First-principles data

crystal; symmetry; system; method; remark; highest-frequency Γ mode without LO–TO splitting [cm⁻¹]; experimental value
K3RbBeAs2; R3m; -; PBEsol; without LO-TO splitting; 772; -
rhombohedral ordered PbSi1.5Ge2.5; R3m, No. 160; -; PBEsol; without LO-TO splitting; 371; -
orthorhombic HfTi2GeO8; Pmmm, No. 47; -; PBEsol; without LO-TO splitting; 848; -
tetragonal ordered Rb0.5Na0.5MgAs; P4mm, No. 99; with the lattice vectors of KNaMg2As2; PBEsol; without LO-TO splitting; 302; -
CrB-type ScSi; -; at 7.5 gigapascals; HSE06; without LO-TO splitting; 440; -
tetragonal Y2CoPtC; P4/mmm, No. 123; -; PBEsol; without LO-TO splitting; 873; -
tetragonal ordered In0.5Ga0.125Al0.375As; I-4m2, No. 119; -; PET-MAD-S 1.6+D3(BJ) (machine-learned potential); without LO-TO splitting; 349; -
NOClF4; I4cm; at 3 GPa; rVV10; without LO-TO splitting; 2153; -
trigonal MgCd2S3; P-3m1, No. 164; +3% (0001) biaxial strain; r2SCAN; without LO-TO splitting; 303; -
tetragonal CuCd2GaSe4; I-4, No. 82; -; r2SCAN; without LO-TO splitting; 242; -
rhombohedral YScAl2N4; R3m, No. 160; -; SevenNet-0 (machine-learned potential); without LO-TO splitting; 669; -
tetragonal Mo2IrRh; P4/mmm, No. 123; (001) plane strained biaxially by +2.4%, remaining dimensions unchanged; r2SCAN; "doubtful: differences from other cells or methods may come from unequal k-meshes, smearings or other settings; without LO-TO splitting"; 177; -
1T-SnSe2; P-3m1; -1% uniaxial strain along [0001]; rev-vdW-DF2; without LO-TO splitting; 234; -
BaAuZn2Si; I4mm; -; r2SCAN; without LO-TO splitting; 252; -
cubic ZnS; -; -0.8% (110) biaxial strain; r2SCAN; without LO-TO splitting; 280; unstrained ZnS (F-43m): highest zone-centre phonon = 277 cm⁻¹ (Raman scattering at room temperature)
hexagonal Zr6NiGa2; P-62m, No. 189; -; PBEsol; without LO-TO splitting; 221; -
cubic Y3SiC; Pm-3m, No. 221; -; PBEsol; without LO-TO splitting; 460; -
TaVIr2O8; Immm; -; SevenNet-0 (machine-learned potential); without LO-TO splitting; 726; -
tetragonal CaCu3B; P4mm, No. 99; -; PBEsol; without LO-TO splitting; 506; -
tetragonal ordered In0.5Al0.25Ga0.25Se; I-42m, No. 121; -; r2SCAN; without LO-TO splitting; 393; -
CuV2O6; P-1; -; PBEsol; without LO-TO splitting; 943; -
ScZrSn; I4mm; -; PET-OMat-S (machine-learned potential); without LO-TO splitting; 211; -
In2Sc3N5; C2/m; on the lattice of Y2Sc3N5; PBEsol; without LO-TO splitting; 541; -
monoclinic Ba4Mg2BiAsSb2; Pm, No. 6; -; HSE12s+SOC; without LO-TO splitting; 265; -